DFT results

crystal, space group, theory, bulk modulus K [GPa], experiment
Bi2RuHf6, P-62m, r²SCAN, 123, -
BiCaO3, P21/c, r²SCAN, 124, -
Sn2Rh3Mg, Cmmm, r²SCAN, 163, -
Ru5Si3, Pbam, r²SCAN, 268, -
AuAgZr2, Pmma, r²SCAN, 127, -
Y2Zn2Al, Cmmm, r²SCAN, 70, -
K4MnRu4(CO3)8·8H2O, P-1, r2SCAN+U+rVV10, 32, -
Sn2BiAgSe4, P2/m, r2SCAN+rVV10, 61, -
Zr3HfC2Te2, P3m1, r²SCAN, 144, -
NbCaB4, P6/mmm, r²SCAN, 193, -
Zr5ScN6, C2/m, r²SCAN, 256, -
SiO2 (silicon(IV) oxide), I-43m, r²SCAN, 20, "SiO2 (amorphous, fused silica): bulk modulus = 37 GPa (approximate value)"
Al2BiSe4, P4/nnc, r2SCAN+rVV10, 26, -
FeHf2Ge2, C2/m, r²SCAN, 146, -
YSc2, C2/m, r²SCAN, 49, -
Bi4Pt3, C2/m, r²SCAN, 82, -
TiTaSi, Fddd, r²SCAN, 190, -
alpha-cristobalite-type beryllium difluoride, -, r²SCAN, 9, BeF2 (amorphous): bulk modulus = 19 GPa (adiabatic)
CuMgLaSi2, I-4m2, r²SCAN, 86, -
Pb2SiSe4, P21/c, r2SCAN+rVV10, 21, -
WCsO2F3, Imma, r²SCAN, 23, -
MgBr2·9H2O, C2/c, r2SCAN+rVV10, 18, -
RhNi3V, Cm, r²SCAN, 233, -
ZrS2 (zirconium disulphide), R-3m, r2SCAN+rVV10, 37, "ZrS2 (P-3m1): bulk modulus = 32.7 GPa (powder, synchrotron XRD without pressure medium)"
Au3PtLa4, Pmm2, r²SCAN, 74, -
MgK6O4, P63mc, r²SCAN, 39, -
AlGa2Y2, P4/mbm, r²SCAN, 79, -
GdTa4O12, Pm, r²SCAN, 115, -
quadruple perovskite Mn4Cu3GdO12, -, r2SCAN+U, 218, -
Li2UBr6, C2/m, r2SCAN+U, 12, -
HfVF6, Fm-3m, r2SCAN+U, 83, -
MgScY2C, P4/mmm, r²SCAN, 74, -